Simulation summary

NiCoGeSi (Pmm2), biaxial ε∥ = -2%, (100) plane; DFT-PBEsol; volume per atom 11.7 Å^3/atom
Sn2Co3Mn3 (Amm2), biaxial ε∥ = -1%, (001) plane; CHGNet 0.3.0 (machine-learned potential); volume per atom 13.9 Å^3/atom
cubic RuCaO3 (Pm-3m); DFT-PBE (remark: not the ground state); volume per atom 12.0 Å^3/atom; vs expt.: RuCaO3 (Pnma): volume 11.29 Å³/atom (diffraction)
SnFeF4 (Cmmm); revPBE; volume per atom 16.5 Å^3/atom
MoSnSe4 (P3m1); vdW-DF-C09; volume per atom 22.9 Å^3/atom
NbCSi (Fdd2), at 1.5 GPa; DFT-PBE; volume per atom 12.1 Å^3/atom
ZnBeO2 (P3m1), biaxial ε∥ = +0.75%, (0001) plane; PET-MAD-S 1.6 (machine-learned potential); volume per atom 9.4 Å^3/atom
ordered Ge0.875Sn0.125 (P3m1), biaxial ε∥ = -3%, (0001) plane; GFN1-xTB (tight binding); volume per atom 24.4 Å^3/atom
SnNiCu2 (Cmcm), biaxial ε∥ = +1%, (001) plane; DFT-PBEsol; volume per atom 13.6 Å^3/atom; vs expt.: unstrained SnNiCu2 (Fm-3m): volume 13.26 Å³/atom (diffraction)
rocksalt TiN; DFT-PBEsol; volume per atom 9.4 Å^3/atom; vs expt.: volume 9.49 Å³/atom (diffraction)
Zr2HfS6 (P-3m1), biaxial ε∥ = -2.4%, (10-10) plane; DFT (LDA); volume per atom 17.3 Å^3/atom
Pt3Fe2 (R-3m), biaxial ε∥ = -1%, (0001) plane; SevenNet-0 (machine-learned potential); volume per atom 13.5 Å^3/atom